Simulation summary

## ordered Sn0.5Ge0.5Te (space group Pm)
HSE06 results
calculated band gap: 0.25 eV

## K2AuAl3Te6 (space group C2/c)
HSE06 results
calculated least direct gap: 2.43 eV

## Lu4Zr3O12 (space group P-1)
Boltzmann equation in r2SCAN results
share of the lattice thermal conductivity that is tunnelling between modes at 300 K by the Boltzmann equation in r2SCAN: 9.94 %
ratio of the best direction's lattice thermal conductivity to the worst's at 300 K by the Boltzmann equation in r2SCAN: 1.37
lattice thermal conductivity in r2SCAN at 300 K in the worst direction: 4.10 W/(m K)
mean width of the phonons, as a share of their frequency, at 300 K by the Boltzmann equation in r2SCAN: 2.43 %
mean lattice thermal conductivity at 300 K by the Boltzmann equation in r2SCAN: 4.91 W/(m K)

## HgZn2BeSe4 (space group I-4)
DD-RSH-CAM with spin-orbit coupling results
calculated band gap: 2.35 eV

## WMoSe2S2 (space group P-3m1)
HSE06+D3 results
calculated least direct gap: 1.68 eV
density: 7.82 g/cm³
energy above competing phases: 10 meV/atom
measured: WMoSe2S2 (alloy, P63/mmc): optical gap 1.74 eV (nanostructure, UV-Vis absorbance)

## Ba4Cu3Si20 (space group Pm-3n)
r2SCAN results
energy of formation: -0.23 eV per atom

## BiSnSe2 (space group R-3m)
r2SCAN+rVV10, from the Fermi surface results
mean plasma frequency: 6.11 eV

## BiSb2As (space group R3m)
G0W0 from r2SCAN results
lifetime of electrons at 2 eV by G0W0: 14.7 fs
inelastic mean free path of electrons at 2 eV by G0W0: 15.9 nm
inelastic mean free path of electrons at 5 eV by G0W0: 1.7 nm
lifetime of holes at 2 eV by G0W0: 21.5 fs
inelastic mean free path of holes at 2 eV by G0W0: 18.5 nm

## LaBiO4 (space group Cmc21)
HSE06 results
volume: 14.9 Å³ per atom

## MoSBr (space group F-43m), temperature: 900, bands: hse06, carriers: electrons, doping: 19
AMSET without the carriers' screening of phonons (r2SCAN's bands fitted to HSE06's, with spin-orbit coupling) results
Seebeck coefficient with 10¹⁹ electrons per cm³ at 900 K by AMSET: -485 μV/K
peak power factor with electrons at 900 K by AMSET: 19.2 μW/(cm K²)
peak power factor with electrons at 900 K by AMSET along the best axis: 19.2 μW/(cm K²)
ratio of the best axis's peak power factor with electrons at 900 K by AMSET to the worst axis's at that doping: 1.0
peak figure of merit with electrons at 900 K for an assumed lattice: 1.21

## Sc9W11Ge4Si12 (space group Pm), element: Ge
r2SCAN, harmonic results
lowest optical phonon at Γ (negative if imaginary) by r2SCAN: 64 cm⁻¹
highest phonon at Γ without the LO shift by r2SCAN: 436 cm⁻¹
lowest phonon among the waves that double the cell (negative if imaginary) by r2SCAN: 40 cm⁻¹
most imaginary phonon (negative, or 0 if there is none) by r2SCAN: 0 cm⁻¹
top of the phonon spectrum by r2SCAN: 439 cm⁻¹
mean phonon frequency by r2SCAN: 239 cm⁻¹

## Fe2TiSi (space group Fm-3m)
HSE06 results
calculated band gap: 1.93 eV
measured: Fe2TiSi (full Heusler L2_1, Fm-3m): band gap 0.4 eV (film, 300 K, optical absorption)

## La2Zr2O5S2 (space group I4/mmm)
r2SCAN results
bulk modulus: 128 GPa

## wolframite-type FeVO4 (space group P2/c), double counting: following, bands: pbesol, kelvin: 600, wavelength: 633
PBEsol+DMFT at 600 K with no U on the anions results
gap of the paramagnet in DMFT's optics: 1.3 eV
reflectance at 633 nm by DMFT: 33 %
absorption coefficient at 633 nm by DMFT: 21.7 per μm
photon energy at which an insulator's absorption reaches 5 per μm by DMFT: 1.5 eV
solar absorptance of a 200 nm film by DMFT: 62 %
measured: FeVO4 (P-1): optical gap 2.1 eV

## In6MoO12 (space group R3)
r2SCAN results
volume: 12.9 Å³ per atom

## KVO3(010) slab (space group Pma2)
r2SCAN results
ionization potential: 6.61 eV

## RuP4 (space group C2/c)
HSE06 results
calculated band gap: 1.51 eV
measured: RuP4 (r, CdP4 type, P21/c): band gap 0.38 eV (powder, 300 to 500 K, thermal gap, twice the resistivity activation energy, resistivity vs temperature)

## LuCu6Ta7O22(011) slab (space group P2/c)
r2SCAN+U results
remark: may be polar
surface energy: 1.15 J/m²

## HfTa2N (space group P4/nmm)
r2SCAN results
energy of formation: -0.93 eV per atom

## Cs4CuTa3F22 (space group P-1)
r2SCAN+rVV10 results
bulk modulus: 17 GPa

## KGa3Al2SnP6 (space group P3m1), temperature: 300
HSE06 results
lattice thermal conductivity in its best direction at 300 K by the Boltzmann equation in HSE06: 18.88 W/(m K)
mean lattice thermal conductivity with one isotope of each element at 300 K by the Boltzmann equation in HSE06: 13.95 W/(m K)
share of the heat-carrying phonons' scattering that is by four-phonon collisions at 300 K by the Boltzmann equation in HSE06: 11.5 %
free path beyond which half of the heat is carried at 300 K by the Boltzmann equation in HSE06: 51.0 nm
lattice thermal conductivity along a at 300 K by the Boltzmann equation in HSE06: 18.88 W/(m K)
lattice thermal conductivity along b at 300 K by the Boltzmann equation in HSE06: 18.88 W/(m K)

## LiNbO2 (space group P63/mmc)
Meep, on r2SCAN with the gap of HSE06 results
wire-grid extinction ratio at 365 nm: 13.3 dB
wire-grid transmittance at 365 nm: 77 %

## MgCu2-type ZrV2(211) slab
PBEsol results
work function: 3.80 eV

## Ge3P7Se3(10-2) slab (space group P21)
r2SCAN+rVV10 results
remark: perhaps lowered by a distortion
surface energy: 0.38 J/m²

## Ni2Cr2Ge2O9 (space group P-3c1)
r2SCAN+U results
volume: 9.6 Å³ per atom

## Zn2Al7Zr21N33 (space group Cm)
r2SCAN results
net moment: 0.00 μB per atom

## AsTe2 (space group P21/c)
HSE06 results
calculated least direct gap: 1.12 eV

## NaSnP (space group P63mc), temperature: 300
Boltzmann equation in PET-MAD, on a structure that the potential relaxed and DFT didn't results
mean lattice thermal conductivity at 300 K by the Boltzmann equation in a learned potential: 5.22 W/(m K)
lattice thermal conductivity in its best direction at 300 K by the Boltzmann equation in a learned potential: 6.75 W/(m K)
lattice thermal conductivity in its worst direction at 300 K by the Boltzmann equation in a learned potential: 2.17 W/(m K)
ratio of the best direction's lattice thermal conductivity to the worst's at 300 K by the Boltzmann equation in a learned potential: 3.11
mean lattice thermal conductivity with one isotope of each element at 300 K by the Boltzmann equation in a learned potential: 5.52 W/(m K)
mean width of the phonons, as a share of their frequency, at 300 K by the Boltzmann equation in a learned potential: 2.82 %

## CoAl5Te3O18 (space group C2/m)
r2SCAN results
bulk modulus: 230 GPa

## ordered SiTe0.5S0.5 (space group P1), temperature: 900, bands: hse06, carriers: holes, doping: 19
strained cells' stresses (r2SCAN+rVV10) results
longitudinal modulus, as AMSET was given it: 51 GPa

## Ni7BeGe4 (space group Pm)
r2SCAN results
energy of formation: -0.21 eV per atom

## Sr4HgSi (space group Pmn21)
r2SCAN results
density: 4.47 g/cm³
energy above competing phases: 46 meV/atom
cohesive energy: 2.44 eV/atom
states at Fermi level: 0.42 per eV per atom